First-principles data

crystal, symmetry, case, expt., method, volume [Å3/atom]
Sr2VSi2O8, P4bm, -, -, r2SCAN+U, 13.5
KFe2O3, Cm, -, -, r2SCAN+U, 11.9
LiCrGe₂O₆, R3, -, "LiCrGe2O6 (P21/c): volume 10.79 Å³/atom (295 K, diffraction)", r2SCAN meta-GGA, 9.2
Tl₃SbSe₃, P2₁3, -, -, r2SCAN+rVV10, 30.1
CaCrO₃, Pnma, -, -, HSE06 hybrid DFT, 10.4
PtSbI, P4₂/mmc, -, -, r2SCAN+rVV10, 29.6
NaCuMnS₂, P3m1, -, -, DFT (PBE), 18.3
Mg₂Pd₃PtCu₂, I-4m2, -, -, r2SCAN meta-GGA, 14.2
Li₂ScTl, R-3m, -, -, r2SCAN meta-GGA, 20.2
SmMg₃N₃, R3m, -, -, r2SCAN meta-GGA, 14.0
Ba₂TaO₃N, Cmc2₁, no spin, -, r2SCAN meta-GGA, 16.3
BaIrAl₄Si₂, P4/mmm, -, -, DFT (PBE), 19.4